Calculated properties

crystal & space group & case & method & remark & result & expt. \\
\hline
Li$_2$MnTeO$_6$ & R3 & - & DFT-PBEsol & - & calculated largest spacing between adjacent energy levels near the Fermi level 0.860 eV; calculated HOMO-LUMO energy gap ΔE$_{HL}$ 0.860 eV & - \\
Hg2AsCl2 & C2/m & - & SOGGA & - & calculated largest spacing between adjacent energy levels near the Fermi level 1.286 eV; calculated HOMO-LUMO energy gap ΔE$_{HL}$ 1.286 eV & - \\
SrAs$_2$S$_4$ & P1 & neutral Cu interstitial, calculated in a cell of 35 atoms & DFT-HSE06 & - & calculated largest spacing between adjacent energy levels near the Fermi level 1.209 eV; calculated HOMO-LUMO energy gap ΔE$_{HL}$ 0.000 eV & - \\
SnGeS$_2$Se$_2$ & P2$_1$/m & Ga replacing Sn, substituted fraction x = 1/4 & r2SCAN+rVV10 & doubtful: the moment doesn't fit the electron count, so bands are partly filled on this k-mesh & calculated largest spacing between adjacent energy levels near the Fermi level 0.287 eV; calculated HOMO-LUMO energy gap ΔE$_{HL}$ 0.000 eV & - \\
Zn$_6$S$_5$Te & C2 & - & r2SCAN+D3(BJ)-ATM & - & calculated largest spacing between adjacent energy levels near the Fermi level 2.219 eV; calculated HOMO-LUMO energy gap ΔE$_{HL}$ 2.219 eV & - \\
NaAgC$_2$ & P4/mmm & - & DFT-HSE06 & - & calculated largest spacing between adjacent energy levels near the Fermi level 1.923 eV; calculated HOMO-LUMO energy gap ΔE$_{HL}$ 1.923 eV & - \\
BaS$_3$ & Aea2 & Se replacing S (5-fold site), substituted fraction x = 1/24 & DFT-HSE06 & - & calculated largest spacing between adjacent energy levels near the Fermi level 2.127 eV; calculated HOMO-LUMO energy gap ΔE$_{HL}$ 2.127 eV & BaS3 (P-421m): band gap = 2.51 eV (nanostructure, diffuse reflectance) \\
tetragonal scheelite BiVO$_4$ & - & - & WC & - & calculated largest spacing between adjacent energy levels near the Fermi level 2.076 eV; calculated HOMO-LUMO energy gap ΔE$_{HL}$ 2.076 eV & - \\
In3GaAl2P6 & Cm & neutral P-on-Al antisite (site 2 of 2), 36-atom cell & DFT-PBEsol & - & calculated largest spacing between adjacent energy levels near the Fermi level 0.415 eV; calculated HOMO-LUMO energy gap ΔE$_{HL}$ 0.221 eV & - \\
MnN$_2$Cl$_2$ & C2/m & neutral Cl antisite on the N site, calculated in a cell of 35 atoms & DD-RSH-CAM & not the ground state & calculated largest spacing between adjacent energy levels near the Fermi level 7.354 eV; calculated HOMO-LUMO energy gap ΔE$_{HL}$ 7.354 eV; total magnetization of the cell 37 Bohr magnetons; maximum atom-resolved spin moment 4.714 Bohr magnetons & - \\
Rb4CaBr6 & R-3c & neutral Rb vacancy (6-fold site), 44-atom cell & DFT-HSE06 & doubtful: the run may have ended in a false, metastable or unconverged electronic or spin state & calculated largest spacing between adjacent energy levels near the Fermi level 3.934 eV; calculated HOMO-LUMO energy gap ΔE$_{HL}$ 1.409 eV; maximum atom-resolved spin moment 0.116 Bohr magnetons & - \\
MgZnGe3O8 & Cm & Sb substituting for Ge (site 1 of 2), 8.33% Sb & DFT-PBEsol & - & calculated largest spacing between adjacent energy levels near the Fermi level 2.317 eV; calculated HOMO-LUMO energy gap ΔE$_{HL}$ 0.000 eV & - \\